Calculated properties

We ran r2SCAN on the La-Sc compound La5Sc3 (space group Cmmm, No. 65) and found that its cell volume per atom is 32 Å³/atom.
We ran r2SCAN+U on K2Cu3As4O12 (space group C2/m) and found that its cell volume per atom is 14 Å³/atom. Experimentally, it has a volume of 13.99 Å³/atom (diffraction).
We ran r2SCAN+rVV10 on Na2TmSbTe4 (space group P2/m, No. 10) and found that its cell volume per atom is 31 Å³/atom.
We ran r2SCAN on manganese chromium sulfide (Mn3CrS6) (space group R-3, No. 148) and found that its cell volume per atom is 18 Å³/atom.
When nickel gold selenide (Ni5AuSe8) (space group F-43m, No. 216) is calculated with r2SCAN, the cell volume per atom is 19 Å³/atom.
We ran r2SCAN on Ag3CmF7 (space group Cm, No. 8) and found that its cell volume per atom is 16 Å³/atom.
We ran r2SCAN on palladium aluminum selenide (Pd5AlSe) (space group P4/mmm, No. 123) and found that its cell volume per atom is 16 Å³/atom.
When barium iron molybdenum oxide (Ba2FeMoO6) (space group Immm, No. 71) is calculated with r2SCAN+U, the cell volume per atom is 13 Å³/atom. When Ba2FeMoO6 (Fm-3m) is measured, the volume is 13.13 Å³/atom (diffraction).